DFT results

compound & symmetry & system & theory & result & measured \\
\hline
Mg$_3$NbO$_4$N & P1, no. 1 & - & r2SCAN meta-GGA & formation energy -2.54 eV per atom & - \\
BaTiO$_3$ & R3m, no. 160 & - & DD-r²SCANH with spin-orbit coupling & excess of the least direct gap over the band gap by DD-r2SCANH 0.21 eV & - \\
SrMg$_3$Tl & P4/nmm, no. 129 & wavelength: 300, thickness: 10 & PBEsol, for the best-conducting or the mean polarisation & energy of the lowest plasmon for the best-conducting or the mean polarisation 9.84 eV & - \\
CsNbB2O6 & Pmn21 & - & r²SCAN+rVV10 & density 3.94 g/cm³; energy above competing phases -5 meV/atom; cohesive energy 6.47 eV/atom & - \\
SrInI & P$\bar{3}$m1, no. 164 & - & r²SCAN+rVV10 & density 4.69 g/cm³; energy above competing phases 93 meV/atom; cohesive energy 3.21 eV/atom; states at Fermi level 0.19 per eV per atom & - \\
Pb$_2$GaNbO$_6$ & R3, no. 146 & - & r2SCAN meta-GGA & volume 12.7 Å³ per atom & - \\
YbPdH3 & Pm-3m & - & r2SCAN meta-GGA & formation energy -0.57 eV per atom & - \\
YNbGeH & I4/mmm, no. 139 & - & DFT (PBEsol) & resistivity at 300 K of a square wire 8 nm wide 31.2 μΩ cm & - \\
MoCoNi$_2$ & I4/mmm, no. 139 & - & DFT (PBEsol) & phonon-limited resistivity at 300 K along the best direction 19.64 μΩ cm; ratio of the highest to the lowest resistivity by direction 2.08; phonon-limited resistivity at 77 K by Ziman's formula 2.65 μΩ cm; rise of the phonon-limited resistivity with temperature at 300 K 0.38 % per K; Drude lifetime of the electrons at 300 K 10.9 fs; plasma energy in PBEsol 4.35 eV & - \\
RbHSe & R3m & - & r²SCAN+rVV10 & formation energy -0.83 eV per atom & - \\
Cs$_2$NaSb & P6$_3$/mmc, no. 194 & gap: own, wavelength: 589, thickness: 500 & r²SCAN with independent particles and r²SCAN's gap, at long wavelengths & long-wave refractive index by independent particles 2.64; long-wave birefringence by independent particles 0.103 & - \\
KHCO$_3$ & P2$_1$/c, no. 14 & - & r²SCAN+rVV10 & volume 12.1 Å³ per atom & volume = 12.78 Å³/atom (diffraction) \\
Lu$_5$Zn$_2$N$_5$ & I4/mmm, no. 139 & - & r²SCAN+rVV10 & magnetic moment 0.00 μB per atom & - \\
Na$_2$Zn$_2$O$_3$ & P2$_1$/c, no. 14 & - & r2SCAN meta-GGA & volume 12.7 Å³ per atom & volume = 12.91 Å³/atom (diffraction) \\
CeCdN2 & P3m1 & - & r2SCAN meta-GGA & calculated least direct gap 1.83 eV & - \\
YCr$_2$Ga & Fm$\bar{3}$m, no. 225 & - & r²SCAN+rVV10 & calculated band gap 0.93 eV & - \\